Computed values

Ti2NbSn (space group P4/mmm)
functional: SOGGA11
volume: 18.9 Å³/atom

matlockite-type SrFBr (space group P4/nmm, No. 129)
functional: vdW-DF-C09
volume: 21.4 Å³/atom

monoclinic PtNb₄ (space group C2/m, No. 12)
functional: MACE-MPA-0 (machine-learned potential)
volume: 17.6 Å³/atom

Co3Zn (space group P-6m2)
functional: HSE12
volume: 12.4 Å³/atom

rhombohedral MgBa₄Se₅ (space group R-3m, No. 166)
functional: DFT (PBEsol)
volume: 31.8 Å³/atom

rhombohedral IrSr₂Ge (space group R3m, No. 160)
functional: OFR2
volume: 32.1 Å³/atom

orthorhombic Sn₂Ba₃O₇ (space group Cmmm, No. 65)
functional: DFT (PBEsol)
volume: 15.6 Å³/atom

K2NiF4-type C2S, +2.4% uniaxial strain along [110]
functional: DFT (r2SCAN)
volume: 10.7 Å³/atom
lab value: unstrained Ca2SiO4 (P21/c): volume 12.32 Å³/atom (diffraction)

hexagonal BeCsP (space group P-6m2, No. 187)
functional: PET-MAD-S 1.6 (machine-learned potential)
volume: 24.1 Å³/atom

tetragonal MoZrGe₂Sb₂ (space group P4mm, No. 99)
functional: DFT (r2SCAN)
volume: 19.5 Å³/atom

Mn2Co3Al (space group Cmmm), +1.5% biaxial strain in the (100) plane
functional: r²SCAN+rVV10
volume: 11.5 Å³/atom

orthorhombic PNSe (space group I2₁2₁2₁, No. 24)
functional: DFT (LDA)
volume: 18.5 Å³/atom